Compound, Space group, Theory, Mean atomic volume [Å3/atom], experimental value
CsCl-type MgPd, Pm-3m, DFT-PBEsol, 15.6, volume = 15.78 Å³/atom (diffraction)
Ba2TiSiO6, "Fm-3m, No. 225", DFT (r2SCAN), 11.7, -